DFT results

Task: estimate the revTPSS result for NbAl3 (space group I4/mmm).
Answer: energy of formation -0.35 eV/atom

Task: estimate the PBE+D3(BJ) result for the lead zinc iodide PbZnI4 (space group P3m1).
Answer: hole mass (harmonic mean over directions) 0.800 m_e

Task: estimate the rev-vdW-DF2 result for Na6Cl5Br (space group Cmmm) (-0.5% biaxial strain in the (010) plane).
Answer: calculated smallest direct gap 4.773 eV

Task: estimate the PET-OMat-S (machine-learned potential) result for the palladium nickel silicide PdNiSi2 (space group P4mm) (remark: without LO-TO splitting).
Answer: top optical phonon 374 cm-1

Task: estimate the vdW-DF-C09 result for sudburyite (PdSb) (space group P63/mmc).
Answer: volume 20.7 Å³/atom
Experimentally, it has a volume of 20.10 Å³/atom (diffraction).

Task: estimate the CHGNet 0.3.0 (machine-learned potential) result for the W-Mo compound WMo2 (space group Fmmm) (under biaxial strain of -1% in the (100) plane).
Answer: volume 16.0 Å³/atom

Task: estimate the PBE+D3(BJ) result for Al4SSe2Te (space group P3m1).
Answer: density 3.507 g/cm³, mean distance to the nearest neighbour 2.473 Å, lattice constant a 3.772 Å, lattice constant c 16.36 Å and mean distance from the Al site to its 4 nearest neighbours 2.499 Å

Task: estimate the SCAN result for the gold iron selenide AuFeSe2 (space group R3m).
Answer: density of states within about 0.2 eV of the Fermi level 0.818 states/eV per atom, mean Fermi velocity 2.159 10⁵ m/s, spin polarisation near the Fermi level -48.68 % and largest spin moment on one atom 3.535 μB